Computed values

According to r2SCAN, the yttrium scandium indium nitride YScIn₂N₄ (P4/mmm, No. 123) (remark: without LO-TO splitting) has a top zone-centre optical mode of 513 cm⁻¹. According to HSE12, Nb₂GaC MAX phase (remark: without LO-TO splitting) has a top zone-centre optical mode of 667 cm⁻¹. At the PBEsol level, Ni6InSb (P-6m2) (remark: without LO-TO splitting) shows a top zone-centre optical mode of 272 cm⁻¹. At the HSE06 level, the strontium bismuth bromide Sr₃BiBr₃ (Pm3̄m, No. 221) (remark: without LO-TO splitting) shows a top zone-centre optical mode of 149 cm⁻¹. According to rVV10, 4Hb-TaS2 (P63/mmc) (-0.5% biaxial strain in the (0001) plane) (remark: without LO-TO splitting) has a top zone-centre optical mode of 379 cm⁻¹. As measured, unstrained TaS2 (2H, P63/mmc) has a highest zone-centre phonon of 400 cm⁻¹ (Raman spectroscopy). At the SevenNet-0 (machine-learned potential) level, B20 PtAl (P213) (+2.25% shear strain between [110] and [001]) (remark: without LO-TO splitting) shows a top zone-centre optical mode of 303 cm⁻¹. According to PBEsol, CaMgGa2Al (I-4m2) (remark: without LO-TO splitting) has a top zone-centre optical mode of 290 cm⁻¹. At the r2SCAN level, In2SnGeS4 (P2/m) (remark: without LO-TO splitting) shows a top zone-centre optical mode of 212 cm⁻¹. According to PET-OMAD-S+D3(BJ) (machine-learned potential), rhombohedral KNbO3 (R3m) (+0.5% uniaxial strain along [1-100]) (remark: doubtful: the cells may differ in a second way, such as a distortion that only some of them made, so their differences needn't come from the stated change; without LO-TO splitting) has a top zone-centre optical mode of 556 cm⁻¹. In experiments on unstrained KNbO3 (R3m), the highest zone-centre phonon is 600 cm⁻¹ (A1(TO) frequency). At the HSE06 level, MgCd4Se5 (R3m) (+2.4% biaxial strain in the (0001) plane, other dimensions held) (remark: without LO-TO splitting) shows a top zone-centre optical mode of 286 cm⁻¹. At the PBEsol level, intermetallic Hf₂NbAl (P4/mmm, No. 123) (remark: without LO-TO splitting) shows a top zone-centre optical mode of 298 cm⁻¹. According to PBEsol, the cesium magnesium arsenide CsMgAs (P4/nmm, No. 129) (remark: without LO-TO splitting) has a top zone-centre optical mode of 283 cm⁻¹.